crystal	symmetry	system	method	remark	result	lab value
orthorhombic ordered Ta2.5Nb1.5Pt	Amm2	-	r2SCAN meta-GGA	-	mean distance from Nb to its 14 nearest neighbours 3.030 Å	-
cubic Mo6PtAl	Pm-3	-	PET-OMAD-S (machine-learned potential)	without LO-TO splitting	highest zone-center phonon 344 cm⁻¹	-
tetragonal IrNiSi	P42/mmc	-	DFT-LDA	-	calculated band gap 0.0 eV	-
rhombohedral ordered In0.4Ga0.2Al0.4N	R3m	[1-100] axis strained uniaxially by +2%	r2SCAN meta-GGA	without LO-TO splitting	highest zone-center phonon 830 cm⁻¹	-
trigonal SrLaAg2Pb2	P-3m1	-	HSE06 hybrid DFT	-	volume 29 Å³ per atom	-
tetragonal InGa3Al2N6	P-4m2	-	DFT (PBEsol)	-	long-wavelength refractive index (mean over directions) 2.432	-
rhombohedral LiMgN3O6	R3m	-	r2SCAN meta-GGA	without LO-TO splitting	highest zone-center phonon 1442 cm⁻¹	-
trigonal BaTiP2S8	P-3	+3% equibiaxial strain in (0001)	PET-OMat-S+D3(BJ) (machine-learned potential)	-	energy relative to the unstrained cell 10.12 meV/atom; mean in-plane stress, positive in tension 2.425 GPa	-
orthorhombic VMo5	Cmmm	-	r²SCAN+rVV10	-	volume 15 Å³ per atom	-
orthorhombic ordered BiSBr0.5I0.5	Pmm2	-	DFT-LDA	doubtful: it relaxed to a cell whose proportions differ from the given one's by over 8%	calculated band gap 1.1 eV	-
LiNbO2	P63/mmc	-	DFT (PBEsol)	-	volume 9 Å³ per atom	volume 9.66 Å³/atom (diffraction)
orthorhombic In2AlBAs4	Amm2	P = 1 GPa	r2SCAN meta-GGA	without LO-TO splitting	highest zone-center phonon 529 cm⁻¹	-
CdHgZn4S4Se2	Cm	-	DFT-LDA	doubtful: it includes the strain energy of another functional's geometry	energy of mixing from HgZn2S2Se and CdZn2S2Se in the Imm2 structure -0.211 meV/atom	-
cubic CuLi	Pm-3m	-	GW (G0W0@PBEsol)	-	density of states within about 0.2 eV of the Fermi level 0.312 states/eV per atom	-
rhombohedral Zr2PdAl3	R-3m	-	rev-vdW-DF2	-	lowest optical phonon at the zone centre (negative if imaginary) 110.8 cm⁻¹	-
rhombohedral BeZn4S4Te	R3m	[11-20] axis strained uniaxially by -3.6%	r2SCAN meta-GGA	without LO-TO splitting	highest zone-center phonon 596 cm⁻¹	-
orthorhombic PtAu5	Cmmm	under biaxial strain of -3.6% in the (100) plane, other dimensions fixed	rMS-RPBEl	-	density of states within about 0.2 eV of the Fermi level 0.295 states/eV per atom; energy relative to the unstrained cell 59.93 meV/atom; mean in-plane stress, positive in tension -17.91 GPa	-
tetragonal LaAuGa6	P4/mmm	+1% equibiaxial strain in (100)	DFT (PBEsol)	without LO-TO splitting	highest zone-center phonon 251 cm⁻¹	-
ScIrNiIn	F-43m	-	optPBE-vdW	-	bulk modulus 142 GPa	-
tetragonal Sc3HfCu2	P4/mmm	-	DFT (PBEsol)	-	density of states within about 0.2 eV of the Fermi level 0.913 states/eV per atom; shear modulus (Hill average) 45.73 GPa; Young's modulus (Hill average) 117.5 GPa; elastic constant C11 149.5 GPa; elastic constant C12 58.71 GPa; elastic constant C13 66.68 GPa	-
orthorhombic caesium peroxide (CsO)	Cmce	-	r2SCAN meta-GGA	-	formation energy -1.1 eV per atom	Cs2O2 (Immm): formation enthalpy -497.87 kJ/mol (298.15 K)
rhombohedral TaZr3Mo3Al	R3	-	optB86b-vdW	-	calculated band gap 0.0 eV	-
trigonal Cs2LiIrCl6	P-3m1	-	HSE06 hybrid DFT	-	calculated band gap 3.6 eV	-
tetragonal Ta2NbRu	P4/mmm	-	HSE06 hybrid DFT	-	density of states within about 0.2 eV of the Fermi level 0.378 states/eV per atom; mean Fermi velocity 6.930 10⁵ m/s	-
rhombohedral FePbF6	R-3	-	DFT (PBEsol)	-	density of states within about 0.2 eV of the Fermi level 0.245 states/eV per atom; spin polarisation near the Fermi level 100 %; shear modulus (Hill average) 20.34 GPa; Young's modulus (Hill average) 51.23 GPa; elastic constant C11 62.62 GPa; elastic constant C12 10.43 GPa	-
rhombohedral In4NAs2P	R3m	-	HSE06 hybrid DFT	-	volume 24 Å³ per atom	-
beta-gallium mononitride	-	P = 8 GPa	GFN1-xTB (tight binding)	-	volume 12 Å³ per atom	GaN (P63mc) at ambient pressure: volume 11.52 Å³/atom (diffraction)
hexagonal WV3S8	P-6m2	-	r²SCAN+D3(BJ)	-	density 4.671 g/cm³; mean distance to the nearest neighbour 2.364 Å; lattice constant a 3.168 Å; lattice constant c 24.27 Å; mean distance from the V site to its 6 nearest neighbours 2.351 Å	-
cubic ScZrRh2	Fm-3m	-	SevenNet-l3i5 (machine-learned potential)	-	bulk modulus 155 GPa	-
hexagonal Sc2S	P63mc	-	DFT (PBEsol)	-	formation energy -1.3 eV per atom	-
monoclinic silver dithionate (AgSO3)	P21/m	-	HSE06 hybrid DFT	-	formation energy -0.5 eV per atom	-
orthorhombic Ru5Ag3	Amm2	-	DFT (PBEsol)	-	elastic Debye temperature 275.3 K	-